Computed values

Task: estimate the r²SCAN+rVV10 result for Sc2InS (space group P63/mmc, No. 194).
Answer: elongation of the Wulff polyhedron 1.45, flatness of the crystal's equilibrium form 1, area fraction of the dominant facet family in the Wulff shape 45 %, average surface energy γ_avg of the Wulff particle 1.23 J/m^2, 5 nm particle formation energy -1.144 eV/atom and Wadell sphericity of the Wulff polyhedron 0.93

Q: What does r2SCAN meta-GGA give for Ag2GaAlO4 (space group P-3m1, No. 164)?
A: The formation energy is -1.79 eV/atom.

Q: What does r2SCAN meta-GGA give for a (110)-oriented Cr3Si-type Ti3Pt surface?
A: The surface energy is 2.28 J/m^2.

Task: estimate the r2SCAN meta-GGA result for the (100) surface of Zr5Co4Ni (space group C2/m).
Answer: electron work function 3.72 eV

Task: estimate the the study of a defect (r²SCAN, against HSE06's band edges, with one trapped carrier's self-interaction removed) result for the sodium interstitial (Na_i) in rhombohedral BiAlO3.
Answer: E_form (mid-gap Fermi level, growth conditions favoring the defect) 3.67 eV and ΔE_f of the interstitial (E_F at mid-gap, μ of the pure element) 1.86 eV

Task: estimate the r2SCAN meta-GGA result for Ti3Cu2O (space group P4132, No. 213).
Answer: shear elastic modulus 91 GPa and elastic modulus 229 GPa

Task: estimate the r2SCAN meta-GGA result for a (211)-oriented Ga4SnSb2Te surface (space group I-42m, No. 121).
Answer: surface energy 0.55 J/m^2

Task: estimate the r2SCAN meta-GGA result for ZrPd6Au (space group P4/mmm, No. 123).
Answer: computed E_gap 0.00 eV

Task: estimate the r2SCAN meta-GGA result for a neutral tantalum monovacancy (V_Ta) in Mg2InTaO6 (space group R3, No. 146).
Answer: M_tot(with vacancy) − M_tot(pristine) 1 μ_B

Task: estimate the DD-r²SCANH with spin-orbit coupling result for Tl2ZnSnS4 (space group I-42m).
Answer: difference between the lowest direct and fundamental band gaps (E_dir − E_g) in DD-r2SCANH 0.00 eV

Q: What does r²SCAN+rVV10 give for a (103)-oriented SrNi2Sb2 surface (space group I4/mmm, No. 139) (spin-restricted)?
A: The electron work function is 3.91 eV.

Q: What does r2SCAN meta-GGA give for La4Ru (space group I41/amd, No. 141)?
A: The volume per atom is 34.6 Å3/atom.

Task: estimate the the study of adsorption in HSE06 (starting from r²SCAN's structures) result for a (110)-oriented Al5As3S3 surface (space group Pmm2, No. 25).
Answer: DFT-HSE06 adsorption energy of atomic oxygen -2.44 eV, DFT-HSE06 adsorption energy of atomic sulfur -2.24 eV and HSE06 adsorption energy difference ΔE_O* − ΔE_S* -0.20 eV

Q: What does the study of doping limits (r²SCAN+rVV10, against HSE06's band edges) give for chalcopyrite MgSiAs2 (space group I-42d)?
A: The n-type Fermi-level pinning position below the conduction band edge is 0.04 eV and the p-type doping limit above the VBM is 0.04 eV.

Task: estimate the DFT (PBEsol) result for a (101)-oriented Nb36MnSi23 surface (space group Pmm2, No. 25) (spin-restricted).
Answer: surface energy 2.56 J/m^2

Task: estimate the HSE06+D3 result for AgAl3As2Se2 (space group P-4m2, No. 115).
Answer: computed E_gap 2.17 eV

Task: estimate the RPBE result for a (10-11)-oriented In6Sn7 surface (space group R-3m, No. 166).
Answer: electron work function 3.77 eV

Q: What does evGW0 from r²SCAN give for Rb2TeCl4 (space group I4/mmm, No. 139)?
A: The E_g^dir (evGW₀) is 5.01 eV.

Q: What does r2SCAN meta-GGA give for monoclinic calcium gallate?
A: The formation energy is -2.46 eV/atom.

Q: What does r2SCAN meta-GGA give for a (130)-oriented Zr3TlS surface (space group Cmcm, No. 63)?
A: The surface energy is 1.10 J/m^2.

Task: estimate the HSE06 hybrid DFT result for Cd4Ta2O9 (space group P-3c1, No. 165).
Answer: computed E_gap 3.88 eV

Task: estimate the a learned potential result for Cu4AgZn5 (space group P4/mmm, No. 123) (pair: Ag Cu).
Answer: minimum MLIP antisite pair formation energy (cells relaxed with the MLIP, not with DFT) 0.26 eV and energy above the parent crystal of the most favorable other chemical ordering, from a machine-learning interatomic potential in cells optimized by it and not by DFT (smallest cells, or any if clearly below the parent) 5 meV per atom

Task: estimate the r²SCAN+rVV10 result for a (111)-oriented Heusler MgPd2Sb surface.
Answer: surface energy 1.22 J/m^2

Task: estimate the r²SCAN+rVV10 result for MgSbO2Cl (space group P21/m, No. 11).
Answer: computed direct gap E_g^dir 4.05 eV

Q: What does r²SCAN+rVV10 give for a (100)-oriented Ge3Te4 surface (space group P212121, No. 19)?
A: The IP is 4.76 eV.

Q: What does r²SCAN+rVV10 give for Dy5Se4 (space group R-3m, No. 166)?
A: The formation energy is -1.80 eV/atom.

Q: What does HSE06 hybrid DFT give for NaBa3TaO6 (space group R-3c)?
A: The computed direct gap E_g^dir is 4.93 eV.

Q: What does HSE06 hybrid DFT give for CuInSeS (space group Cc)?
A: The computed E_gap is 1.08 eV.
Experiment gives CuInSeS (alloy, I-42d) a band gap of 1.2 eV.

Q: What does r2SCAN meta-GGA give for Mg4HgS5 (space group Cmc21)?
A: The formation energy is -1.36 eV/atom.

Task: estimate the r²SCAN+rVV10 result for Ta3Ga2N (space group P4132, No. 213).
Answer: mass per unit volume 13.71 g cm⁻³, decomposition energy (negative if stable) 48 meV per atom, E_coh 6.64 eV/atom and DOS at the Fermi level 0.26 per eV per atom

Q: What does r²SCAN+rVV10 give for a (001)-oriented Y3GaO surface (space group Cmcm, No. 63)?
A: The surface energy is 1.34 J/m^2.

Task: estimate the r2SCAN meta-GGA result for FeAl8Si7O28 (space group P1, No. 1).
Answer: mass per unit volume 3.24 g cm⁻³, decomposition energy (negative if stable) 43 meV per atom and E_coh 6.31 eV/atom